DFT results

formula	space group	case	experimental value	method	remark	result
Mg7V	I4/mmm	-1.2% biaxial strain in the (110) plane	-	DFT-PBE	-	out-of-plane strain normal to (110) 1.630 %
AlPt	R-3m	-	-	PET-OMat-S (machine-learned potential)	-	V/N 15.2 Å³/atom
CsLaAl2Ge2	Pmm2	-	-	DFT-PBE	-	cell parameter a 4.354 Å; lattice parameter b 5.020 Å; cell parameter along the c axis 7.691 Å; ρ 4.654 g/cm³; mean distance to the closest neighbouring atom 2.821 Å; shortest Al–neighbor distance in the first coordination shell 2.440 Å
ordered In0.6Al0.2Ga0.2N	Cm, No. 8	-	-	DFT-PBEsol	-	E_f -0.36 eV atom⁻¹
L12 Pt3Ag	Pm-3m	+1.5% biaxial strain in the (110) plane	-	DFT (r2SCAN)	without LO-TO splitting	highest-frequency Γ mode without LO–TO splitting 199 cm^-1
Cu3Ni2	I4/mmm, No. 139	+1% uniaxial strain along [110]	-	DFT-PBEsol	-	cell parameter a 2.490 Å; cell parameter along the c axis 17.60 Å; ρ 9.375 g/cm³; mean distance to the closest neighbouring atom 2.469 Å; shortest Cu–neighbor distance in the first coordination shell 2.467 Å; longest Cu–neighbour distance in the first coordination sphere 2.535 Å
GeSi4C4Sn	P3m1	-	-	PET-MAD-S 1.6 (machine-learned potential)	-	E_f 0.24 eV atom⁻¹
lautite (CuAsS)	-	+2% biaxial strain in the (001) plane	-	DFT (LDA)	-	electronic density of states near the Fermi level (within about 0.4 eV) 0.121 states/eV per atom; strain energy 4.465 meV atom⁻¹; mean in-plane stress σ∥ (positive = tensile) 1.940 GPa
α-cristobalite SiO2	P4_12_12, No. 92	-0.75% biaxial strain in the (001) plane	unstrained SiO2 (phase not stated): band gap 9.0 eV (300 K)	HSE03	-	calculated electronic band gap 7.14 eV
ZnSiP2	R3m, No. 160	-	ZnSiP2 (chalcopyrite, I-42d): band gap 2.1 eV (earlier experiments on single crystals)	PBEsol+D3(BJ)	-	calculated electronic band gap 0.00 eV
Sn3GeO8	C2/m	-	-	PW91	-	calculated electronic band gap 0.48 eV
Mo2Se2TeS	-	sheet, +1.5% biaxial strain in its plane	-	DFT-PBE	without LO-TO splitting	highest-frequency Γ mode without LO–TO splitting 327 cm^-1
Ga2Mg3N4	C2/c, No. 15	-	-	DFT-PBE	-	V/N 11.7 Å³/atom
BiSb3Te6	-	2D form	-	GLLB-SC	-	directionally averaged hole effective mass (harmonic mean) 0.636 m_0
ScNiZn	Cmcm	-	-	DFT-PBEsol	-	V/N 14.9 Å³/atom
Sr2ZrTiO6	P4/mmm	-	-	MACE-MPA-0 (machine-learned potential)	-	C44 82.95 GPa